rev-vdW-DF2 run on CdGe2I6 (P-3m1), +2% biaxial strain in the (0001) plane finished: strain normal to the (0001) plane = -1.475 %
LAK run on SbFeO₃ (#160), +1.5% axial strain in the [1-100] direction finished: net moment = 1.00 μB/atom
PBE run on InSe, two-dimensional (2D) nanosheet finished: calculated band gap = 1.69 eV
RPBE run on Pd₄SiGe (#187) finished: density of states within about 0.2 eV of the Fermi level = 0.515 states/eV per atom
PBE+D3(BJ) run on gray As (R-3m), +1.2% uniaxial strain along [1-100] finished: lowest optical phonon at the zone centre (negative if imaginary) = 152.4 cm⁻¹
PBE run on AlGa₂Ni₂Tm (#191) finished: energy of formation = -0.60 eV/atom
PET-MAD-S 1.6 (machine-learned potential) run on Bi₃Sr (#221), keeping the CaBi₃ lattice finished: longitudinal speed of sound in a polycrystal = 2.725 km/s, transverse speed of sound in a polycrystal = 1.106 km/s, elastic Debye temperature = 119.2 K
r2SCAN run on Cu₃PS₃ (#161) finished: calculated band gap = 1.41 eV
revTPSS run on CoPd (R-3m), +2.25% uniaxial strain along [0001], other dimensions held finished: density of states within about 0.2 eV of the Fermi level = 1.156 states/eV per atom, mean Fermi velocity = 3.507 10⁵ m/s, spin polarisation near the Fermi level = -73.37 %, largest spin moment on one atom = 1.979 μB; vs experiment: unstrained CoPd (alloy, Fm-3m): ordered moment = 2 μB (for Co, neutron diffuse scattering)
LAK run on FeRhPtAl (Pmmm), +3% uniaxial strain along [010] finished: density of states within about 0.2 eV of the Fermi level = 0.568 states/eV per atom, mean Fermi velocity = 3.445 10⁵ m/s, spin polarisation near the Fermi level = -68.72 %, largest spin moment on one atom = 3.386 μB
PBEsol run on TiCo2Ag (P4/mmm) finished: volume = 12.6 Å³/atom
r2SCAN run on BiAlPb₂O₆ (#225), at a pressure of 6 GPa finished: lattice constant a = 7.907 Å, density = 10.03 g/cm³, mean distance to the nearest neighbour = 2.088 Å, mean distance from the Pb site to its 12 nearest neighbours = 2.797 Å
Stillinger-Weber (force field) run on wurtzite HgTe, +0.75% biaxial strain parallel to (11-20) finished: lowest optical phonon at the zone centre (negative if imaginary) = 37.72 cm⁻¹
GFN1-xTB (tight binding) run on wurtzite InAs (P63mc), -1.5% biaxial strain in the (0001) plane finished: volume = 27.6 Å³/atom; vs experiment: unstrained InAs (F-43m): volume = 27.79 Å³/atom (diffraction)
TPSS run on InLiO₂ (#123), initial symmetry P4mm finished: density of states within about 0.2 eV of the Fermi level = 0.083 states/eV per atom
PBE run on Co₄YSi (#187) finished: net moment = 0.66 μB/atom; vs experiment: Co4YSi (hexagonal CaCu5-type, P6/mmm): saturation moment per atom = 0.4483 μB (powder, 5 K, SQUID magnetisation)
r2SCAN run on W3S5Se, sheet, +1.5% uniaxial strain along a shortest lattice vector (remark: doubtful) finished: electron affinity = 3.89 eV
r2SCAN run on VTiSi₄ (#13), -1% axial strain in the [100] direction finished: lattice constant a = 5.784 Å, lattice constant b = 4.669 Å, lattice constant c = 5.849 Å, density = 4.444 g/cm³, mean distance to the nearest neighbour = 2.472 Å, shortest distance from Ti to its first shell of neighbours = 2.524 Å
PBEsol run on rock-salt GeS finished: volume = 18.9 Å³/atom; vs experiment: GeS (Pnma): volume = 20.48 Å³/atom (diffraction)
PBEsol run on HfN (#186) finished: energy of formation = -1.35 eV/atom; vs experiment: HfN (B1, Fm-3m): formation enthalpy = -88.2 kcal/mol (298 K)
PBEsol run on Ni9Al2Ge (P4/mmm), +2.25% biaxial strain in the (100) plane (remark: doubtful) finished: density of states within about 0.4 eV of the Fermi level = 0.793 states/eV per atom, spin polarisation near the Fermi level = -19.62 %, mean in-plane stress, positive in tension = 4.372 GPa
revTPSS run on NbTaLiNaO₆ (#146) (remark: doubtful: it includes the strain energy of another functional's geometry) finished: energy of formation = -2.56 eV/atom
MACE-MPA-0 (machine-learned potential) run on TiGeO₄ (#65) finished: volume = 10.2 Å³/atom
PBE run on L12 ZnPt₃ (#221) finished: energy of formation = -0.35 eV/atom